DFT results

Al5As2P3 (space group R3m), +1.5% biaxial strain in the (0001) plane by DD-r2SCANH → theoretical lowest direct band-gap energy E_dir 3.196 eV
CoNiCuIn (space group Pmmm) by PET-OMat-S (machine-learned potential) → highest Γ-point phonon frequency of the simulation cell 260.1 cm⁻¹
Li₃MgSc₄Pt₄ (space group P1̄) by GGA-PBEsol → B_0 98 GPa
germanium antimonide (GeSb) (space group Fm3̄m) by HSE → mean atomic volume 23.7 A^3/atom
CaIr3B (space group Pm-3m) by optPBE-vdW → lowest zone-centre optic mode frequency (negative when imaginary) 60.97 cm⁻¹
MgScIrSi (space group F4̄3m) by GGA-PBEsol → m_e* 0.32 m_0
Zn₂AsBr (space group P4̄m2) by r²SCAN (remark: doubtful) → directionally averaged hole effective mass (harmonic mean) 0.422 m_0
Cr₇Ge (space group Pm3̄) by PET-OMat-S (machine-learned potential) (remark: without LO-TO splitting) → highest optical phonon frequency at Γ 309 cm⁻¹
SbAsP₆ (space group R3) by r2SCAN+D4 → enthalpy of formation 0.09 eV/atom
Sr₂RuH₆ (space group Fm3̄m) by r2SCAN+D3(BJ) → direction-averaged optical dielectric constant 4.037, static refractive index n(0) averaged over directions 2.009, optical birefringence (extraordinary minus ordinary) 0.000
MgRuO₄ (space group Pnc2), (001) plane strained biaxially by -0.8% by GGA-PBEsol → electronic density of states near the Fermi level (within about 0.4 eV) 0.617 states/eV per atom, elastic strain energy 0.933 meV atom⁻¹, average in-plane normal stress (+ tensile, − compressive) -1.843 GPa
TiPt₅P (space group P4/mmm), shear strain of +1.5% between the [110] and [001] directions by r²SCAN (remark: without LO-TO splitting) → highest optical phonon frequency at Γ 347 cm⁻¹
magnesium aluminum oxide spinel (space group Fd3̄m), +2.4% [111] uniaxial strain by HSE → theoretical lowest direct band-gap energy E_dir 6.942 eV
KCl2F (space group P4/mmm) by LAK → m_e* 0.58 m_0
wurtzite beryllium selenide, shear strain of +3% between the [11̄00] and [112̄0] directions by DD-r2SCANH → theoretical VBM–CBM gap 4.49 eV [expt.: unstrained BeSe (F-43m): band gap 4.0 eV]
ordered K₀.₅Rb₀.₅MgAgTe₂ (space group C222) by r²SCAN → mean atomic volume 31.7 A^3/atom
C54 titanium disilicide (space group Fddd), [100] axis strained by +2.4%, remaining dimensions unchanged by GGA-PBEsol (remark: without LO-TO splitting) → highest optical phonon frequency at Γ 426 cm⁻¹
tin sesquioxide (Sn₂O₃) (space group R3̄), (0001) plane strained biaxially by -1.2% by r2SCAN+rVV10 → mean atomic volume 16.6 A^3/atom
Mg6ZnO7 (space group R-3m), at 4 GPa by GGA-PBEsol (remark: without LO-TO splitting) → highest optical phonon frequency at Γ 699 cm⁻¹
cadmium selenide (CdSe) (space group R3m) by HSE → theoretical VBM–CBM gap 1.54 eV [expt.: CdSe (hexagonal, point group 6mm): band gap 1.67 eV (single crystal, 298 K, direct)]
Al₄As₃Bi (space group Amm2) by GGA-PBEsol → density 4.515 g/cm³, mean distance to the closest neighbouring atom 2.495 Å, cell length a 4.124 Å, b lattice parameter 8.265 Å, lattice parameter c 11.69 Å, mean distance between the aluminum site and the 4 closest atoms 2.531 Å
cubic perovskite barium metasilicate by SCAN → mean atomic volume 10.9 A^3/atom
NiAs-type AlAs (space group P63/mmc), +1% uniaxial strain along [0001] by DFT-LDA → mean atomic volume 17.7 A^3/atom [expt.: unstrained AlAs (F-43m): volume 22.67 Å³/atom (diffraction)]
ordered CoAlSi₀.₇₅Ge₀.₂₅ (space group I4mm) by r²SCAN → electronic density of states near the Fermi level (within about 0.4 eV) 0.495 states/eV per atom, highest Γ-point phonon frequency of the simulation cell 447.9 cm⁻¹